Computed values

formula, symmetry, case, functional, remark, result, experiment
ordered Cd₀.₅Zn₀.₅Se, P3m1, -, PBE0, -, computed lowest direct bandgap 2.189 eV, "Cd0.5Zn0.5Se (alloy, F-43m): band gap 2.1 eV (experimental value quoted from Adachi's 2009 compilation)"
GeBiSbSe₄, -, two-dimensional crystal, PBE, -, CBM depth below vacuum 4.77 eV, -
CoCu₂Ti, P4mm, -, PBEsol, -, calculated density 8.021 g cm⁻³; mean nearest-neighbour distance 2.448 Å; cell parameter a 3.037 Å; unit-cell parameter c 5.250 Å; average nearest-neighbor distance at the 14-coordinate Ti site 2.692 Å, -
ordered Si₀.₅Sn₀.₅, I4̄m2, -, PBE, -, N(E) within ~0.2 eV of EF 0.415 states/eV per atom; ⟨vF⟩ 12.18 10⁵ m/s, -
WS₂, -, "two-dimensional crystal, +1% biaxial strain in its plane", PBEsol, -, VBM depth below vacuum 5.78 eV, -
CaMn₂Sb₂, P3̄m1, at 6 GPa, PBE, -, maximum atom-resolved spin moment 3.596 μB, "CaMn2Sb2 (trigonal CaAl2Si2-type, P-3m1) at ambient pressure: ordered moment 2.8 μB (for Mn, neutron diffraction)"
In₂PN, R3m, -, PBEsol, -, computed band gap 0.00 eV, -
Sb₂Te₃, -, two-dimensional crystal, PBEsol, -, cell parameter a 4.222 Å; cell length b 10.43 Å; mean nearest-neighbour distance 2.903 Å; thickness between the outermost atoms 6.477 Å, -
CuNi₂O₄, Fd3̄m, -, CHGNet 0.3.0 (machine-learned potential), -, average volume per atom 10.0 Å3/atom, -
TiPtSi, F4̄3m, -0.8% biaxial strain in the (001) plane, PW91, -, computed band gap 0.84 eV, -
LiScHf2O6, Pmm2, -, MACE-MPA-0 (machine-learned potential), -, heat of formation -3.27 eV atom⁻¹, -
double perovskite LiBa₂ReO₆, Fm3̄m, -, PBEsol, -, computed lowest direct bandgap 2.017 eV, -
RbPb2O6I, Fm-3m, -, MACE-MPA-0 (machine-learned potential), -, heat of formation -0.87 eV atom⁻¹, -
PbGe₃SeSTe₂, Pm, -, PET-OMat-S (machine-learned potential), -, lowest optical phonon frequency at Γ (imaginary shown as negative) 37.60 cm^-1, -
Hf3CoRu2B3, Amm2, "+2% biaxial strain in the (100) plane, other dimensions held", PBEsol, doubtful, energy difference ΔE with respect to the unstrained lattice 17.25 meV per atom, -
Ni4SiGe3, Pm, +2% biaxial strain in the (100) plane, PBEsol, doubtful, energy difference ΔE with respect to the unstrained lattice 6.952 meV per atom, -
ordered Ge₀.₅Si₂.₅N₄, Pm, -, GFN1-xTB (tight binding), -, harmonic mean of the directional hole effective masses 1.834 m_0, -
PtSeTe, P3m1, +1.2% uniaxial strain along [11-20], PBEsol, -, average volume per atom 21.9 Å3/atom, -
monoclinic LiYO2, P21/c, "-3.6% uniaxial strain along [010], other dimensions held", PET-OMAD-S (machine-learned potential), -, energy difference ΔE with respect to the unstrained lattice 10.41 meV per atom; uniaxial stress (tension positive) -7.319 GPa, -
ordered In₀.₇₅Ga₀.₂₅Sb, Cm, -1% biaxial strain in the (001) plane, PBE+D3, -, computed band gap 0.00 eV, -
ordered Sc₀.₅In₀.₅N, P3m1, -1.5% biaxial strain in the (0001) plane, PBEsol, -, cell parameter a 3.483 Å; unit-cell parameter c 5.564 Å; calculated density 5.336 g cm⁻³; mean nearest-neighbour distance 2.103 Å; d_min(N–first shell) 2.091 Å; longest N–neighbour distance in the first coordination sphere 2.172 Å, -
Ba₂LaAg₅S₆, C2/m, -2.4% biaxial strain in the (001) plane, PBEsol, -, cell parameter a 13.45 Å; cell length b 4.123 Å; unit-cell parameter c 11.25 Å; calculated density 6.112 g cm⁻³; mean nearest-neighbour distance 2.595 Å; d_min(Ag–first shell) 2.362 Å, "Ba2LaAg5S6 (C2/m): a = 13.909, b = 4.229, c = 11.213 Å (single crystal, 115 K, single-crystal X-ray diffraction, on the paper's own axes)"
La₂YAl₃O₉, P3̄m1, -, PBE, -, heat of formation -3.27 eV atom⁻¹, -
MgCdAl4O8, F-43m, on the lattice of MgZnAl4O8, PBEsol, -, effective mass of electrons 0.36 m_0, -